Compound, Space group, Case, Functional, Mean atomic volume [Å3/atom], experiment
HfPtSi, F-43m, -2% [001] uniaxial strain, PBEsol, 18.3, unstrained HfPtSi (Pnma): volume = 15.91 Å³/atom (diffraction)
Ga6As5Sb, P3m1, -, r2SCAN, 23.7, -
TiIr, Cmcm, -, OFR2, 14.7, TiIr (P4/mmm): volume = 15.21 Å³/atom (diffraction)
Ru2IrZn6Pd3, Cmmm, -, r2SCAN, 13.6, -
MgLuAu2Zn2, P-3m1, -, PBEsol, 17.9, -
In4NPAs2, R3m, +1% [1-100] uniaxial strain, HSE06, 24.4, -
CsCl-type rhodium aluminide, -, biaxially strained by +2% in the (111) plane, LDA, 13.2, -
LiBa4CuC2O10, I-42m, +0.75% [100] uniaxial strain, PBEsol, 13.8, -